[r2SCAN] O3 S1 Sr1 (P21/m): volume per atom = 14.1 Å3/atom
[PBE] BiScO3 (P63/mmc): volume per atom = 15.0 Å3/atom [experiment: BiScO3 (C2): volume 13.73 Å³/atom (diffraction)]
[PET-OMat-S (machine-learned potential)] Re6GaIr (P4/nmm), 2 + 2 superlattice: volume per atom = 15.1 Å3/atom
[PBEsol] ordered BaSn0.5Ge0.5O3 (P4/mmm), 1/1 superlattice: volume per atom = 13.1 Å3/atom
[MACE-MPA-0 (machine-learned potential)] Co1 Ge2 Ni1 Si2 (R3m), 4/4 superlattice: volume per atom = 14.3 Å3/atom
[revPBE] matlockite-type BaFBr (P4/nmm): volume per atom = 27.7 Å3/atom [experiment: volume 25.20 Å³/atom (diffraction)]
[PBE] B1 In1 P2 (P-4m2): volume per atom = 18.1 Å3/atom
[GFN1-xTB (tight binding)] Co1 Ni1 Si4 (P4/nmm), 2/2 superlattice: volume per atom = 14.3 Å3/atom
[PBE] As1 Ba1 I1 Sn1 (Pmm2): volume per atom = 50.9 Å3/atom
[PBEsol] B4 Ta1 Ti1 (P6/mmm), 1/1 superlattice: volume per atom = 8.7 Å3/atom
[SevenNet-0 (machine-learned potential)] Mo1 N1 (P63/mmc): volume per atom = 10.2 Å3/atom [experiment: Mo1 N1 (P63mc): volume 10.01 Å³/atom (diffraction)]
[PET-OMAD-S (machine-learned potential)] TiNbCuRuAl4 (Pmm2), 1 + 1 superlattice: volume per atom = 14.8 Å3/atom
[revPBE] In1 S2 Ta1 (P-6m2): volume per atom = 22.1 Å3/atom
[PBE] TaNb3N4 (Pmm2): volume per atom = 10.7 Å3/atom
[PBEsol] La1 O8 Sc1 Ta2 (I-4): volume per atom = 12.2 Å3/atom
[PET-OMAD-S (machine-learned potential)] C1 Hf1 N1 Zr1 (Pm), 2/2 superlattice: volume per atom = 12.0 Å3/atom
[PET-OMat-S+D3(BJ) (machine-learned potential)] Be1 Br1 Cl1 (Pban), 2/2 superlattice: volume per atom = 24.4 Å3/atom
[PBEsol] N1 Zr1 (P63/mmc): volume per atom = 11.7 Å3/atom [experiment: N1 Zr1 (Fm-3m): volume 11.99 Å³/atom (diffraction)]
[PET-MAD-S 1.6 (machine-learned potential)] C4 Cs4 Pd1 Pt1 (P-3m1), 2/2 superlattice: volume per atom = 29.2 Å3/atom
[optB88-vdW] ordered ZnSe0.5Te0.25S0.25 (Pm), 1/1 superlattice: volume per atom = 24.7 Å3/atom
[MACE-MPA-0 (machine-learned potential)] ordered CdS0.5Se0.5 (P3m1): volume per atom = 28.2 Å3/atom
[MACE-MPA-0+D3(BJ) (machine-learned potential)] ordered Cd0.5Zn0.5Se0.5S0.5 (P3m1): volume per atom = 23.8 Å3/atom
[PBE] CuNi (P4/nmm), 2 + 2 superlattice: volume per atom = 11.4 Å3/atom
[MACE-MPA-0 (machine-learned potential)] Fe1 Ni1 Pd1 Pt1 (P4/mmm), 2/2 superlattice: volume per atom = 13.8 Å3/atom
[GFN1-xTB (tight binding)] AlGa2P3 (P3m1): volume per atom = 22.1 Å3/atom
[PET-OMAD-S (machine-learned potential)] ordered Sc0.5In0.5N (P3m1), 1/1 superlattice: volume per atom = 14.8 Å3/atom
[PET-MAD-S 1.6+D3(BJ) (machine-learned potential)] Al1 P1 S2 Se2 (P-4): volume per atom = 25.8 Å3/atom
[r2SCAN] In1 Na1 Se2 (I-42d): volume per atom = 30.3 Å3/atom [experiment: In1 Na1 Se2 (R-3m): volume 23.79 Å³/atom (diffraction)]
[PET-OMat-S (machine-learned potential)] ordered PdSi0.25Ge0.75 (Pm): volume per atom = 16.2 Å3/atom
[SevenNet-l3i5 (machine-learned potential)] Mn1 Ni1 S1 Te1 (P3m1) (remark: doubtful: it relaxed to a cell whose proportions differ from the given one's by over 8%): volume per atom = 17.8 Å3/atom
[CHGNet 0.3.0 (machine-learned potential)] Br1 Ca1 Cl1 (F-43m), 1/1 superlattice: volume per atom = 28.1 Å3/atom
[PBE] PtNiGe2 (Pmn21): volume per atom = 15.4 Å3/atom